How well do first-principles methods describe Ba5Re3O15(NO3) (P63cm)?

Volume. Experiment gives 15.12 Å³/atom (diffraction). Calculations give 15.71 Å³/atom with r2SCAN meta-GGA.